Simulation summary

Formula & Symmetry & System & Functional & Remark & Result & experiment \\
\hline
triple perovskite Ba$_{3}$NiNb$_{2}$O$_{9}$ & - & - & HSE06 & - & largest spin moment on one atom 1.745 μB & ordered moment = 1.81 μB (for Ni, 2 K, neutron powder diffraction) \\
KNi$_{3}$F$_{10}$ & I-42m & - & PBE+U & - & largest spin moment on one atom 2.290 μB & - \\
Co$_{2}$BO$_{3}$F & R-3c & - & PBEsol+SOC & not the ground state & largest spin moment on one atom 2.584 μB; largest orbital moment on one atom, in size 0.164 μB & - \\
Mn$_{2}$CoPb & F-43m & - & SOGGA & - & largest spin moment on one atom 3.010 μB & - \\
C$_{8}$H$_{5}$NiS$_{5}$ & P2$_{1}$ & at 1.5 GPa & PBEsol+SOC & - & largest spin moment on one atom 0.343 μB; largest orbital moment on one atom, in size 0.021 μB & - \\
NiTa$_{2}$O$_{6}$ & P-42$_{1}$m & - & PBEsol & - & largest spin moment on one atom 1.539 μB; median energy of the optical transitions 5.564 eV; energy relative to the P42/mnm order 9.717 meV/atom & NiTa2O6 (tri-rutile, P42/mnm): ordered moment = 1.93 μB (for Ni, 2 K, neutron powder diffraction) \\
NbVF$_{6}$ & I4/mmm & - & r2SCAN & - & largest spin moment on one atom 2.475 μB & - \\
LiCrO$_{2}$ & C2/m & +0.75% biaxial strain in the (001) plane & PBEsol & - & largest spin moment on one atom 2.625 μB; energy relative to the unstrained cell 0.793 meV/atom; mean in-plane stress, positive in tension 2.436 GPa & unstrained LiCrO2 (R-3m): ordered moment = 2.68 μB (for Cr, neutron diffraction) \\
KNp$_{2}$Te$_{6}$ & Immm & +3% biaxial strain in the (001) plane & vdW-DF2 & doubtful: the k-mesh, or the interpolation on it, may be too coarse & largest spin moment on one atom 3.451 μB & - \\
KNaMnH6 & P42/mmc & - & DSH & - & largest spin moment on one atom 3.721 μB & - \\
Gd2TcGa & P63cm & - & PBE+U & - & largest spin moment on one atom 6.990 μB & - \\
hcp Fe & P63/mmc & spins up-up-down & PBEsol & doubtful & largest spin moment on one atom 0.000 μB & Fe (γ, Fm-3m): ordered moment = 0.7 μB (for Fe, neutron diffraction) \\
Hg$_{2}$MnPN$_{4}$ & Fmm2 & - & HSE06 & - & largest spin moment on one atom 3.603 μB & - \\
Sr$_{3}$IrO$_{6}$ & Fm-3m & on the lattice of Ba3IrO6 & r²SCAN-L & - & largest spin moment on one atom 1.538 μB & - \\
BiCrCl$_{6}$ & C2 & spins 120° spiral & rVV10 & - & largest spin moment on one atom 2.618 μB; energy relative to the parallel start -1.757 meV per Cr atom & - \\
Li$_{2}$MnTeO$_{6}$ & R3 & spins parallel & PBEsol+U & - & largest spin moment on one atom 2.589 μB & - \\
VHf$_{2}$SeS$_{5}$ & Cm & - & r²SCAN+rVV10 & - & largest spin moment on one atom 1.179 μB & - \\
double perovskite La$_{2}$CoPtO$_{6}$ & - & spins ferromagnetic & LMBJ & - & largest spin moment on one atom 2.710 μB & La2CoPtO6 (monoclinic double perovskite, P21/c): ordered moment = 2.8 μB (for Co, 12 K, neutron powder diffraction) \\
wolframite NiWO$_{4}$ & - & - & r2SCAN & - & largest spin moment on one atom 1.665 μB & ordered moment = 2.25 μB (for Ni, by neutron diffraction, on a single crystal) \\
TlAgMnSnI$_{6}$ & R3 & - & WC & - & largest spin moment on one atom 4.442 μB & - \\
ZnMn2SnO6 & R3 & spins ferromagnetic & mTASK & - & largest spin moment on one atom 4.426 μB & - \\
CaCr2S4 & P2/m & spins parallel & HSE06 & - & largest spin moment on one atom 3.053 μB & - \\
MnCl$_{3}$ & R-3 & - & HSE06 & - & largest spin moment on one atom 3.907 μB & - \\
CsK$_{2}$MnSe$_{4}$ & I-42m & spins parallel & MS1 & - & largest spin moment on one atom 2.051 μB & - \\